When CsRbFe₄As₄ [Cmmm] is calculated with PBEsol, the theoretical band gap is 0.00 eV. As measured, unstrained TiO2 (phase not stated) has a band gap of 3.1 eV (298 K). When TiO2 [P3121] (on the lattice of SnO2) is calculated with PBEsol0, the theoretical band gap is 5.99 eV. When SnSi₅C₆ [P3m1] is calculated with GFN1-xTB (tight binding), the theoretical band gap is 1.98 eV. We ran rSCAN on Sn₂GeSi [Pmm2] (+1.5% biaxial strain in the (100) plane, other dimensions held) and found that its theoretical band gap is 0.00 eV. In experiments on unstrained Sn3SSe5 (alloy, P-3m1), the optical gap is 1.41 eV (300 K, piezoreflectance). When Sn₃SSe₅ [P3m1] (-1.5% uniaxial strain along [0001]) is calculated with HSEsol, the theoretical band gap is 0.99 eV. We ran r2SCAN+D3(BJ) on Nb₂WMoSe₈ [Pmm2] (-0.5% biaxial strain in the (010) plane) and found that its theoretical band gap is 0.00 eV. We ran HSE06@PBE on PbB₂GeO₆ [R3̄] (-1.5% biaxial strain in the (0001) plane) and found that its theoretical band gap is 5.19 eV. In experiments on unstrained Sn (α), the band gap is 0.0 eV (300 K, direct). We ran PBEsol on hexagonal diamond Sn [P63/mmc] (-2% biaxial strain in the (11-20) plane) and found that its theoretical band gap is 0.00 eV. We ran PW91 on Ga₃AlIn₂N₆ [P31m] (+3% uniaxial strain along [1-100]) and found that its theoretical band gap is 1.22 eV. When Sc₂Ge₂Te₅ [P3̄m1] is calculated with HSE06, the theoretical band gap is 1.03 eV. We ran PBEsol on Cu₅NiSn₂ [Amm2] (at 5 GPa) and found that its theoretical band gap is 0.00 eV. When BiSbTe₃ [R3m] (-1.5% biaxial strain in the (0001) plane) is calculated with HSE06, the theoretical band gap is 0.40 eV.